DFT results

According to revTPSS, Cu2MnNiAs2 (space group P21/m) (remark: doubtful: it includes the strain energy of another functional's geometry) has a formation energy of -0.05 eV per atom.
According to PBEsol+D3, neutral V_P (site 1 of 5) in ordered In0.4Ga0.2Al0.4P (space group Cm) (periodic cell with 30 atoms) (remark: doubtful) has a net spin moment of the cell of 0.001 μB and a largest spin moment on one atom of 0.000 μB.
At the DFT-PBEsol level, the Li3As(1 1 1) surface (space group Pm-3m) (film thickness 6.8 Å) shows a density of states within about 0.2 eV of the Fermi level of 0.394 states/eV per atom.
At the MS2 level, NbMoS2Se2 (space group P3m1) (remark: doubtful: the average over energy may be far from the value at the Fermi level itself, and can even change the other way) shows a density of states within about 0.4 eV of the Fermi level of 0.370 states/eV per atom.
According to PBE+D3(BJ), 2H-InSe (space group P63/mmc) (-4.5% biaxial strain in the (0001) plane) has a lattice constant a of 3.852 Å and a lattice constant c of 17.30 Å. In experiments on unstrained InSe (β, P63/mmc), a = 4, c = 16.62 Å (exfoliated flakes, X-ray diffraction).
At the DFT-PBE level, the Hf2NbN3(10-10) surface (space group P-3m1) (film thickness 5.5 Å) shows a density of states within about 0.2 eV of the Fermi level of 0.676 states/eV per atom.
At the RPBE level, the zinc-blende Si0.5Ge0.5(1 1 0) surface (space group F-43m) (film thickness: 7.9 Å, termination: H) shows an electron affinity of 3.25 eV.
At the PW91 level, the (10-10) surface of CdZnS2 (space group P63mc) (10.4 Å film) (remark: doubtful: it includes the strain energy of another functional's geometry) shows a surface energy of 0.49 J/m².
At the r2SCAN+D3(BJ) level, an atomically thin sheet of ScTaS6 (space group Pm) (1-layer slab) shows a mean distance to the nearest neighbour of 2.283 Å, a height between the outermost atoms of 5.980 Å, a lattice constant a of 3.438 Å and a lattice constant b of 5.065 Å.
According to DFT-PBE, the (11-20) surface of HfSiC2 (space group P3m1) (5.0 Å film) has a surface energy of 1.80 J/m².
According to rigid-ion Morse (force field), ordered Mg0.6Zn0.4O (space group C2/m) has a bulk modulus of 176 GPa.
At the DFT-PBEsol level, the Au4NI(1 0 0) surface (space group I-4m2) (film thickness 14.4 Å) shows a surface energy of 0.61 J/m².
At the DFT-PBEsol level, the beta-SnTe(0 0 1) surface (film thickness 12.6 Å) (remark: doubtful: the k-points may have missed a band edge, or a crossing of bands) shows an electron affinity of 3.62 eV. Measurements on SnTe (cubic, Fm-3m) find an electron affinity of 4.5 eV (298 K).
At the PW91 level, the HfSi(10-10) surface (space group P63/mmc) (film thickness 9.6 Å) shows a work function of 4.30 eV.
According to DFT-PBEsol, neutral Lu_Y (site 3 of 3) in La2Y3LuO9 (space group Cm) (periodic cell with 30 atoms) has a calculated widest gap near the Fermi level of 3.511 eV and a calculated gap between filled and empty levels of 3.511 eV.
According to DFT-r2SCAN, Si has a shear modulus (Hill average) of 68.53 GPa, a Young's modulus (Hill average) of 166.4 GPa, an elastic constant C11 of 167.7 GPa, an elastic constant C12 of 61.54 GPa and an elastic constant C44 of 81.32 GPa. Measurements on it find a shear modulus of 63.7 GPa (300 K), a Young's modulus of 165 GPa (single crystal, whisker), a C11 of 165.8 GPa (single crystal, 300 K), a C12 of 63.9 GPa (diamond cubic, single crystal, 300 K, picosecond acoustics phonon imaging) and a C44 of 79.6 GPa (cubic, single crystal, 298 K).
At the DFT-PBE level, the (010) surface of PtPdSi2 (space group Pmc21) (12.2 Å film) shows a work function of 4.78 eV.
According to DFT-r2SCAN, the ordered ZnSe0.5Te0.25S0.25(1 0 0) surface (space group I-42m) (film thickness 14.2 Å) has an ionization energy of 4.80 eV.
At the WC level, the L12 Fe3Pt(1 1 1) surface (film thickness 6.4 Å) (remark: doubtful: it includes the strain energy of another functional's geometry) shows a surface energy of 2.23 J/m².
At the DFT-PBEsol level, O_N (next to 1 Al and 3 In) in ordered In0.5Al0.5N (space group P3m1) (doped with 25% oxygen, biaxially strained by +1% in the ordered crystal's own (0001) plane) shows a lattice constant a of 3.340 Å, a lattice constant c of 5.556 Å, a mean distance from the doped site to its 4 nearest neighbours of 2.138 Å and a change in volume per atom of 2.756 %.
At the DFT-PBE level, the (1 1 0) face of diaspore (HAlO2) (space group Pnma) (film thickness 6.9 Å) shows a surface energy of 2.02 J/m². Experimentally, HAlO2 (boehmite, Cmcm) has a mean surface energy of 0.5 J/m².
According to PET-OMat-S (machine-learned potential), Te substituting for P in AlP (space group Imm2) (under +0.8% of biaxial strain in the (110) plane, 1 in 16) has a substitution energy of 0.83 eV.
According to DFT-r2SCAN, the Ge(1 1 1) surface (film thickness: 9.8 Å, termination: H) has an ionization energy of 4.65 eV.
According to DFT-PBEsol, the InAlSe3(11-20) surface (space group R3c) (film thickness 13.3 Å) has an ionization energy of 5.93 eV.